Calculated properties

At the BLYP level, Ag3Al5 (Fmm2) (remark: doubtful) shows a density of states within about 0.2 eV of the Fermi level of 0.348 states/eV per atom.
At the r2SCAN+D3(BJ) level, S2Se4Sn3 (P3m1) shows a density of 5.396 g/cm³, a mean distance to the nearest neighbour of 2.655 Å, a lattice constant a of 3.770 Å, a lattice constant c of 18.41 Å and a mean distance from the Sn site to its 6 nearest neighbours of 2.665 Å.
According to r²SCAN, zinc-blende cadmium(II) selenide (F-43m) (+1.2% (110) biaxial strain) has an energy relative to the unstrained cell of 1.742 meV/atom and a mean in-plane stress, positive in tension of 0.934 GPa.
According to DD-PBE0, GeO6PbTe (P312) has a calculated smallest direct gap of 4.514 eV.
Experiment gives NNbO2Sr (perovskite, I4/mcm) a band gap of 1.8 eV (powder, UV-vis diffuse reflectance spectroscopy). According to HSE, NNbO2Sr (Ima2) has a calculated smallest direct gap of 1.371 eV.
At the rev-vdW-DF2 level, AgHf2Pd (P4/mmm) (remark: doubtful) shows a density of states within about 0.2 eV of the Fermi level of 1.068 states/eV per atom and a mean Fermi velocity of 3.152 10⁵ m/s.
According to AM05, LaIn2 (Imma) has a volume of 27 Å³ per atom.
At the HSE level, MgZrAuZn (F-43m) shows a density of states within about 0.2 eV of the Fermi level of 0.354 states/eV per atom, a mean Fermi velocity of 6.627 10⁵ m/s, a shear modulus (Hill average) of 45.07 GPa, a Young's modulus (Hill average) of 118.4 GPa, an elastic constant C11 of 139.7 GPa and an elastic constant C12 of 88.82 GPa.